NaNbO3 (space group R3m) (+2.4% biaxial strain in the (0001) plane) was studied in r2SCAN, where its elastic strain energy equals 11.66 meV/atom and its ⟨σ_∥⟩ (tension positive) equals 6.199 GPa.

Within revPBE, KNaWCl6 (space group F-43m) is found to have a density of states within about 0.2 eV of the Fermi energy of 1.045 states/eV per atom.

Within PET-MAD-S 1.6 (machine-learned potential), Ti₂WNbO₈ (space group Imm2) (remark: without LO-TO splitting) is found to have a highest optical phonon frequency at Γ of 714 cm-1.

Within r2SCAN, Zr₃HfSe₈ (space group R3̄m) (shear strain of +5.4% between the [0001] and [11̄00] directions) is found to have a density of states within about 0.4 eV of the Fermi energy of 0.315 states/eV per atom, an elastic strain energy of 6.741 meV/atom and a shear stress of 1.786 GPa.

A sheet of Sb2Se3 was studied in r2SCAN, where its VBM depth below vacuum equals 5.38 eV.

TiZnO₂Cl₂ (space group Pmm2) was studied in PBEsol0, where its calculated direct gap E_g,dir equals 4.237 eV.

Within PBEsol, Cd4STe3 (space group Pm) is found to have an average first-shell bond length around the Cd site of 3.021 Å.

TeMoO6 (space group P6/mmm) was studied in PBEsol, where its calculated density equals 4.520 g/cm3, its ⟨d_NN⟩ equals 1.900 Å, its length of lattice vector a equals 7.321 Å, its unit cell dimension c equals 7.587 Å and its average of the 6 shortest interatomic distances from the Te site equals 1.923 Å.

Within PET-OMat-S (machine-learned potential), Co3GeSnS2 (space group R-3m) is found to have an incompressibility of 102 GPa.

Zn₄Cd₂S₃Te₃ (space group Cm) (+1% biaxial strain parallel to (001)) was studied in r2SCAN, where its d_max from Te to its first coordination shell equals 2.815 Å and its lattice strain Δd/d_0 of the (001) planes equals -1.048 %.

AlSbP₂Cl₂ (space group P2/m) was studied in LAK, where its density of states within about 0.2 eV of the Fermi energy equals 0.210 states/eV per atom.

Within PET-MAD-S 1.6 (machine-learned potential), Ta3Al5 (space group Pmmm) (+3% shear strain between [010] and [001]) is found to have an elastic strain energy of 4.119 meV/atom and a shear stress of 2.636 GPa.

Within PBE+D3(BJ), Si₃P₄ (space group I4̄3d) is found to have a mean atomic volume of 17.8 A^3/atom.

Fe3Ni2 (space group Fmmm) (-0.5% biaxial strain in the (001) plane) was studied in rSCAN, where its net magnetization equals 1.86 μ_B/atom. Experiment gives unstrained Fe0.6Ni0.4 (alloy, Fm-3m) a saturation moment per atom of 1.78 μB (magnetisation).

Within PET-MAD-S 1.6+D3(BJ) (machine-learned potential), TiO₂-II (-1% biaxial strain parallel to (010)) is found to have a mean atomic volume of 10.0 A^3/atom. As measured, unstrained TiO2 (P42/mnm) has a volume of 10.41 Å³/atom (diffraction).

Within rev-vdW-DF2, ScGe₂InTe₅ (space group P3m1) is found to have a mean atomic volume of 29.2 A^3/atom.

Within PET-OMat-S+D3(BJ) (machine-learned potential), WS₂ (space group P6₃/mmc) (+3% uniaxial deformation along [11̄00]) is found to have an elastic strain energy of 10.33 meV/atom and a uniaxial tensile stress (negative in compression) of 6.214 GPa.

Within PBE, Cu₃MgO₄ (space group P4̄3m) (pressure: 12 GPa) is found to have a max. atomic spin moment m_s of 0.496 Bohr magnetons.

Within rVV10, AlB2N2Sb (space group Cm) (remark: doubtful: the gap is so narrow that the bands may be crossed or inverted) is found to have a calculated band gap of 0.04 eV.

Within HSE06, GaInPAs (space group P3m1) is found to have a calculated band gap of 0.42 eV.

Within PBE, Cs3RbCl4 (space group Cmmm) (+2% uniaxial strain along [010]) is found to have a d_max from Cl to its first coordination shell of 4.317 Å and a mean strain normal to the load axis of -0.275 %.

In₃ScB₂N₆ (space group Cm) was studied in BLYP, where its average electron effective mass equals 0.22 m₀.

TaScBa₂O₆ (space group P4/mmm) was studied in LDA, where its calculated density equals 7.291 g/cm3, its ⟨d_NN⟩ equals 2.153 Å, its length of lattice vector a equals 4.063 Å, its unit cell dimension c equals 8.229 Å and its average of the 6 shortest interatomic distances from the Sc site equals 2.079 Å.

GeSi₉ (space group I4̄) was studied in PBE (remark: doubtful), where its average electron effective mass equals 0.26 m₀.

Ba3Sn2 (space group P43212) (-1% uniaxial strain along [001]) was studied in PET-MAD-S 1.6 (machine-learned potential), where its elastic strain energy equals 0.598 meV/atom and its uniaxial tensile stress (negative in compression) equals -0.486 GPa.

AlCdCoRu (space group P4mm) was studied in PBE, where its calculated density equals 8.573 g/cm3, its ⟨d_NN⟩ equals 2.579 Å, its length of lattice vector a equals 3.021 Å, its unit cell dimension c equals 6.354 Å and its average of the 14 shortest interatomic distances from the Cd site equals 2.923 Å.

Within HSE06, AsSbSeTe₂ (space group R3m) (remark: doubtful: the step to a band edge, which was taken from another method's bands, may not hold here) is found to have a calculated direct gap E_g,dir of 0.358 eV.

YSc2Al2N5 (space group R3m) was studied in RPBE, where its calculated direct gap E_g,dir equals 1.362 eV.

Within r2SCAN, NbTa₂HfC₄ (space group Cm) is found to have a length of lattice vector a of 10.58 Å, a lattice parameter b of 3.186 Å, a unit cell dimension c of 5.519 Å, a calculated density of 12.35 g/cm3, a ⟨d_NN⟩ of 2.239 Å and a lattice parameter β (conventional cell) of 100.1 deg.

Within CHGNet 0.3.0 (machine-learned potential), Co₂Mg₉Ca (space group P6/mmm) (+0.8% uniaxial deformation along [11̄00]) is found to have a mean atomic volume of 22.0 A^3/atom.

Within EAM (force field), Al₃Ag₂Co₂ (space group Cm) (+2% uniaxial deformation along [001]) (remark: doubtful: it relaxed to a cell whose proportions differ from the given one's by over 8%) is found to have a mean atomic volume of 15.3 A^3/atom.

Nb₂TiSi₆ (space group C222) was studied in PET-OMat-S (machine-learned potential), where its ΔE_f equals -0.54 eV per atom.